First-principles data

Zr₃S₂Se₄ [P3̄m1, trigonal] by TM (remark: doubtful: it includes the strain energy of another functional's geometry) → formation energy -1.5 eV per atom
Rb₂SnCl₄Br₂ [I4/mmm, tetragonal] by AM05 (remark: doubtful: it includes the strain energy of another functional's geometry) → formation energy -1.4 eV per atom
ScPt₂Sn [P6₃/mmc, hexagonal] by r2SCAN → formation energy -1.0 eV per atom
SrSi2 [P63mc] by r2SCAN → formation energy -0.4 eV per atom [expt.: SrSi2 (I41/amd): formation enthalpy = -120.9 kJ/mol, or -0.4177 eV/atom (298 K, Knudsen effusion mass spectrometry and weight loss)]
TaNb₃W₂C₃ [P3m1, trigonal] by r2SCAN → formation energy -0.5 eV per atom
AuCoP [F4̄3m, cubic] by SCAN+rVV10 → formation energy 0.0 eV per atom
CaZn2AlSi [I-4m2] by r2SCAN → formation energy -0.3 eV per atom
SrBaNBr [R3̄m, rhombohedral] by r2SCAN+D3(BJ) (remark: doubtful: it includes the strain energy of another functional's geometry) → formation energy -1.6 eV per atom
AlLaZnIn₂ [I4̄m2, tetragonal] by PBEsol+D3(BJ) → formation energy -0.3 eV per atom
BaCaPtO₃ [C2/m, monoclinic] by HSE06 → formation energy -2.1 eV per atom
NbRuNiCu [Pmmm, orthorhombic] by LDA → formation energy -0.2 eV per atom
Ge₃SeS₅ [P3m1, trigonal] by rVV10 → formation energy -0.2 eV per atom